Simulation summary

SnTeSe (P-3m1), 2 + 2 superlattice | HSE06+D3(BJ) | calculated energy gap: 0.00 eV
IrSnS (P2_1/c, No. 14) | hybrid DFT (HSE06) | calculated energy gap: 1.10 eV
AgInSeS (P3m1), 3 + 3 superlattice | DFT (PBEsol) | calculated energy gap: 0.00 eV
CoNiGa2 (P4/mmm, No. 123), periodic 2/2 multilayer | hybrid DFT (HSE06) | calculated energy gap: 0.00 eV
Er2BiSe (R-3m, No. 166) | hybrid DFT (HSE06) | calculated energy gap: 0.00 eV
ordered Hf0.5Ti0.5Pd3 (P4/mmm, No. 123), periodic 1/1 multilayer | hybrid DFT (HSE06) | calculated energy gap: 0.00 eV
Mg3Cd3SeSTe4 (Cm), 1 + 1 superlattice | revTPSS | calculated energy gap: 1.35 eV
ordered Cs0.5Rb0.5AgCdSe2 (P-4m2, No. 115), periodic 2/2 multilayer | DFT (PBEsol) | calculated energy gap: 0.66 eV
ordered KAl0.5In0.5Sb (Cm, No. 8), periodic 3/3 multilayer | DFT (PBEsol) (remark: doubtful: the gap is so narrow that the bands may be crossed or inverted) | calculated energy gap: 0.14 eV
ScTiAu2 (Pmm2, No. 25), periodic 1/1 multilayer | AM05 | calculated energy gap: 0.00 eV
chalcopyrite AgInS2 (I-42d, No. 122) | DFT (PBEsol) | calculated energy gap: 0.27 eV [measured: band gap 1.9 eV (chalcopyrite, direct, at unspecified low temperature, electroreflectance)]
ordered Zr0.5Ti0.5Ir2Cu (P4/mmm, No. 123), periodic 2/2 multilayer | vdW-DF-cx | calculated energy gap: 0.00 eV
PbMgSnSe3 (P3m1, No. 156) | hybrid DFT (HSE06) | calculated energy gap: 0.49 eV
TiPtSi2 (Cmcm) | DFT (PBEsol) | calculated energy gap: 0.00 eV
ordered Zr0.5Ti0.5O2 (I-4m2, No. 119), periodic 1/1 multilayer | WC | calculated energy gap: 2.26 eV [measured: Zr0.5Ti0.5O2 (alloy, Pbcn): band gap 3.65 eV (diffuse reflectance at room temperature)]
Ni2AsSe2, two-dimensional crystal, bilayer, 0° twist, Se atop As | rev-vdW-DF2 | calculated energy gap: 0.00 eV
LaCo2BC (I4mm, No. 107) | hybrid DFT (HSE06) | calculated energy gap: 0.00 eV
Rb2K2ZnCdPbSn (Cm, No. 8), periodic 1/1 multilayer | GW (G₀W₀@r²SCAN) | calculated energy gap: 0.72 eV
Nb3TaTiMo2 (R-3m, No. 166), periodic 2/2 multilayer | HISS | calculated energy gap: 0.00 eV
CdSc2O (R-3m) | hybrid DFT (HSE06) | calculated energy gap: 0.00 eV
ordered ScZr1.5Ti1.5P2 (Pmm2, No. 25), periodic 1/1 multilayer | hybrid DFT (HSE06) | calculated energy gap: 0.00 eV
PtGeTe (P213) | hybrid DFT (HSE06) | calculated energy gap: 0.54 eV
ordered Si0.5Ge0.5S2 (P-3m1, No. 164), periodic 2/2 multilayer | DD-RSH-CAM | calculated energy gap: 1.81 eV
MgYCuP2 (P3m1, No. 156) | MS-B86bl | calculated energy gap: 0.30 eV